MnFe2Ga (Fm-3m) | SevenNet-l3i5 (machine-learned potential) (remark: not the ground state) | heat of formation -0.10 eV/atom
Al3P2As (P3m1) | PBEsol+SOC (remark: doubtful: it includes the strain energy of another functional's geometry) | heat of formation -0.52 eV/atom
Cs2Ta2TeSSe4 (P1) | DFT-HSE06 | heat of formation -1.08 eV/atom
Mg2Sc2N2SO (I4/mmm) | PBEsol+D3(BJ)-ATM | heat of formation -1.93 eV/atom
Mg2AuIn (Cmmm) | DFT (LDA) | heat of formation -0.35 eV/atom
CsBC (P63/mmc) | DFT-r2SCAN | heat of formation 0.73 eV/atom
CsKZn2P2 (P-3m1) | DFT-r2SCAN | heat of formation -0.56 eV/atom
Ag2Cu (I4/mcm) | AM05 | heat of formation 0.12 eV/atom
Ti3S2Te4 (P3m1) | DFT (LDA) (remark: doubtful: it includes the strain energy of another functional's geometry) | heat of formation -0.93 eV/atom
SrMgAl (P4/nmm) | PET-OMAD-S (machine-learned potential) | heat of formation -0.14 eV/atom
GePbC3 (R-3m) | rVV10 | heat of formation 1.19 eV/atom
MgBe2Te3 (Cc) | DFT-PBEsol | heat of formation -0.47 eV/atom
Sr2PbO4 (I4/mmm) | DFT-r2SCAN | heat of formation -2.22 eV/atom [experiment: Sr2PbO4 (Pbam): formation enthalpy -1565 kJ/mol, or -2.317 eV/atom (powder, 298.15 K, isoperibol solution calorimetry in 6M HCl)]
TiHf (Pmma) | MS1 (remark: doubtful: it includes the strain energy of another functional's geometry) | heat of formation 0.02 eV/atom
IrTiCu6 (P4/mmm) | DFT-HSE06 (remark: doubtful: it includes the strain energy of another functional's geometry) | heat of formation 0.14 eV/atom
AuAgCu2 (P4/mmm) | DFT (LDA) (remark: doubtful: it relaxed to a cell whose proportions differ from the given one's by over 8%) | heat of formation 0.02 eV/atom
CoIn (Pm-3m) | DFT-r2SCAN | heat of formation 0.18 eV/atom
LaIrPoO6 (P312) | DFT-PBEsol | heat of formation -1.63 eV/atom
BaCu3O4 (Cmmm) | DFT-PBEsol | heat of formation -1.13 eV/atom
Hf3Si4C7 (R3m) | DFT-r2SCAN | heat of formation -0.20 eV/atom
SrCu2 (Fd-3m) | DFT-r2SCAN | heat of formation 0.11 eV/atom
As4O7 (P-1) | DFT-HSE06 | heat of formation -1.09 eV/atom
Cs2SrCaBr6 (Fm-3m) | DFT-HSE06 | heat of formation -2.21 eV/atom
Tl2Cu6Se3S (Cm) | PET-OMat-S (machine-learned potential) | heat of formation -0.20 eV/atom